- ZrAsSe (C2/m, #12): r2SCAN cell length a 6.402 Å, cell length b 12.85 Å, unit cell dimension c 3.689 Å, mass per unit volume 6.566 g cm⁻³, mean NN distance 2.655 Å, mean As–neighbor distance (6 nearest neighbors) 2.775 Å
- Li₉NS₃ (Pm3̄m, #221): PBEsol cell length a 5.455 Å, mass per unit volume 1.766 g cm⁻³, mean NN distance 2.198 Å [measured: a = 5.525 Å (powder X-ray diffraction)]
- Al₂GaBN₄ (I4̄2m, #121): r2SCAN cell length a 4.245 Å, unit cell dimension c 8.304 Å, mass per unit volume 4.228 g cm⁻³, mean NN distance 1.726 Å, shortest N nearest-neighbour distance 1.618 Å, longest N bond length in the first coordination shell 1.618 Å
- LiSb3O4Cl2 (Amm2), +3% biaxial strain in the (100) plane: HSE06 cell length a 5.264 Å, cell length b 5.450 Å, unit cell dimension c 12.18 Å, mass per unit volume 4.820 g cm⁻³, mean NN distance 2.318 Å, shortest Li nearest-neighbour distance 2.075 Å
- In₂LaCsBr₆ (R3, #146): HSE06 cell length a 8.392 Å, unit cell dimension c 21.92 Å, mass per unit volume 3.655 g cm⁻³, mean NN distance 3.080 Å
- ScCu2GaO4 (P-3m1), +1.5% biaxial strain in the (0001) plane: r2SCAN cell length a 3.146 Å, unit cell dimension c 11.37 Å, mass per unit volume 5.212 g cm⁻³, mean NN distance 1.896 Å, shortest O nearest-neighbour distance 1.831 Å, longest O bond length in the first coordination shell 2.050 Å
- cubic perovskite SrFeO3 (Pm-3m): r2SCAN cell length a 3.828 Å, mass per unit volume 5.670 g cm⁻³, mean NN distance 2.072 Å, shortest O nearest-neighbour distance 1.914 Å, longest O bond length in the first coordination shell 1.914 Å [measured: a = 3.869 Å (perovskite type), density 5.488 g/cm³ (perovskite, from unit-cell volume)]
- Zn₅CdSSe₅ (Cm, #8): PBEsol cell length a 14.86 Å, cell length b 3.987 Å, unit cell dimension c 9.546 Å, mass per unit volume 5.283 g cm⁻³, mean NN distance 2.415 Å, interaxial angle β in the conventional cell 105.7 degrees
- ordered CdSn₀.₅Si₀.₅P₂ (I4̄, #82): r2SCAN cell length a 5.810 Å, unit cell dimension c 11.05 Å, mass per unit volume 4.411 g cm⁻³, mean NN distance 2.370 Å, shortest Sn nearest-neighbour distance 2.519 Å, longest Sn bond length in the first coordination shell 2.519 Å
- zinc silicon nitride (R3m, #160), at 9 GPa: r2SCAN cell length a 3.011 Å, unit cell dimension c 15.34 Å, mass per unit volume 5.024 g cm⁻³, mean NN distance 1.756 Å, shortest N nearest-neighbour distance 1.631 Å, longest N bond length in the first coordination shell 2.052 Å
- Co₂Fe₃ (Fmmm, #69): PBEsol cell length a 2.792 Å, cell length b 3.971 Å, unit cell dimension c 19.76 Å, mass per unit volume 8.652 g cm⁻³, mean NN distance 2.415 Å, mean Co–neighbor distance (8 nearest neighbors) 2.422 Å
- VTi₂Si₂ (P4/mbm, #127), uniaxially strained by +0.5% along [110]: r2SCAN cell length a 6.461 Å, unit cell dimension c 3.466 Å, mass per unit volume 4.657 g cm⁻³, mean NN distance 2.455 Å, shortest Ti nearest-neighbour distance 2.504 Å, longest Ti bond length in the first coordination shell 2.624 Å
- In₂YRbF₆ (R3, #146), at 3 GPa: PBEsol cell length a 6.572 Å, unit cell dimension c 14.54 Å, mass per unit volume 4.745 g cm⁻³, mean NN distance 2.282 Å, shortest F nearest-neighbour distance 2.128 Å, longest F bond length in the first coordination shell 2.424 Å
- Sr₂SF₂ (P3̄m1, #164): r2SCAN cell length a 4.166 Å, unit cell dimension c 6.899 Å, mass per unit volume 3.929 g cm⁻³, mean NN distance 2.596 Å
- In3Ga3As4Sb2 (P3m1): r2SCAN cell length a 4.274 Å, unit cell dimension c 21.03 Å, mass per unit volume 5.474 g cm⁻³, mean NN distance 2.572 Å
- Cu2O (Pn-3m): r2SCAN cell length a 4.246 Å, mass per unit volume 6.208 g cm⁻³, mean NN distance 1.839 Å, shortest Cu nearest-neighbour distance 1.839 Å, longest Cu bond length in the first coordination shell 1.839 Å [measured: a = 4.27 Å (cubic, 300 K), density 6.1 g/cm³]
- Sc2Te3 (P21/m): r2SCAN cell length a 7.263 Å, cell length b 4.144 Å, unit cell dimension c 10.46 Å, mass per unit volume 5.118 g cm⁻³, mean NN distance 2.882 Å, interaxial angle β in the conventional cell 103.0 degrees [measured: Sc2Te3 (phase not stated): density 5.29 g/cm³]
- PS (C2/c), at 3 GPa: HSE06+D3 cell length a 9.302 Å, cell length b 8.550 Å, unit cell dimension c 8.352 Å, mass per unit volume 2.597 g cm⁻³, mean NN distance 2.088 Å, shortest P nearest-neighbour distance 2.084 Å [measured: PS (α, C2/c) at ambient pressure: density 2.22 g/cm³; PS (C2/c): a = 9.771, b = 9.047, c = 8.746 Å (X-ray diffraction, on the paper's own axes)]
- MgPb2I6 (C2/m), -3% uniaxial strain along [010]: r2SCAN+D3(BJ) cell length a 16.58 Å, cell length b 4.271 Å, unit cell dimension c 10.46 Å, mass per unit volume 5.525 g cm⁻³, mean NN distance 3.068 Å, shortest Mg nearest-neighbour distance 2.953 Å
- PdCaTe (F4̄3m, #216): r2SCAN cell length a 6.652 Å, mass per unit volume 6.185 g cm⁻³, mean NN distance 2.880 Å
- ordered In₀.₆Al₀.₄P₀.₆As₀.₄ (R3m, #160), at 6 GPa: HSE06 cell length a 4.008 Å, unit cell dimension c 49.30 Å, mass per unit volume 4.657 g cm⁻³, mean NN distance 2.427 Å, shortest In nearest-neighbour distance 2.474 Å, longest In bond length in the first coordination shell 2.558 Å
- InCr₂B₂ (Cmmm, #65): r2SCAN cell length a 2.924 Å, cell length b 12.45 Å, unit cell dimension c 2.940 Å, mass per unit volume 7.462 g cm⁻³, mean NN distance 2.088 Å, shortest In nearest-neighbour distance 2.635 Å
- CaGeO3 perovskite (Pnma), +0.5% uniaxial strain along [001]: r2SCAN cell length a 5.280 Å, cell length b 7.435 Å, unit cell dimension c 5.287 Å, mass per unit volume 5.142 g cm⁻³, mean NN distance 1.984 Å, shortest O nearest-neighbour distance 1.894 Å [measured: CaGeO3 (Pnma): a = 5.27 Å (single crystal, 295 K, single-crystal XRD, on the paper's own axes); unstrained CaGeO3 (perovskite, Pnma): density 5.17 g/cm³]
- In₂AuAgZr₈ (C2/m, #12), +1% (001) biaxial strain: r2SCAN cell length a 8.783 Å, cell length b 8.804 Å, unit cell dimension c 7.132 Å, mass per unit volume 8.002 g cm⁻³, mean NN distance 3.102 Å, shortest Zr nearest-neighbour distance 3.098 Å
- ordered LaOCl₀.₅Br₀.₅ (P4mm, #99): PBEsol cell length a 4.086 Å, unit cell dimension c 7.130 Å, mass per unit volume 5.932 g cm⁻³, mean NN distance 2.648 Å
- InAl4P3As2 (R3m), at 1.5 GPa: r2SCAN cell length a 3.965 Å, unit cell dimension c 48.59 Å, mass per unit volume 3.504 g cm⁻³, mean NN distance 2.388 Å, shortest In nearest-neighbour distance 2.485 Å, longest In bond length in the first coordination shell 2.612 Å
- ordered Ba₀.₂₅Sr₀.₇₅NiSi (I4mm, #107), at 4 GPa: r2SCAN cell length a 5.758 Å, unit cell dimension c 14.60 Å, mass per unit volume 5.128 g cm⁻³, mean NN distance 2.581 Å, shortest Ba nearest-neighbour distance 3.220 Å, longest Ba bond length in the first coordination shell 3.778 Å
- Zn₃PCl₂I (Pm, #6): r2SCAN cell length a 6.718 Å, cell length b 4.031 Å, unit cell dimension c 6.751 Å, mass per unit volume 3.871 g cm⁻³, mean NN distance 2.371 Å, interaxial angle β in the conventional cell 94.53 degrees
- Ge₂Bi₂S₂Te₃ (R3m, #160): r2SCAN+rVV10 cell length a 4.127 Å, unit cell dimension c 51.79 Å, mass per unit volume 6.586 g cm⁻³, mean NN distance 2.827 Å
- In₂PdPtTi₂ (P6̄m2, #187): r2SCAN cell length a 4.627 Å, unit cell dimension c 5.593 Å, mass per unit volume 10.04 g cm⁻³, mean NN distance 2.706 Å
- ScY₂N₃ (Immm, #71): HSE06 cell length a 3.357 Å, cell length b 4.778 Å, unit cell dimension c 10.09 Å, mass per unit volume 5.433 g cm⁻³, mean NN distance 2.340 Å, mean Sc–neighbor distance (6 nearest neighbors) 2.338 Å
- PbBi₂CdO₆ (R3, #146): r2SCAN cell length a 5.971 Å, unit cell dimension c 14.84 Å, mass per unit volume 9.062 g cm⁻³, mean NN distance 2.201 Å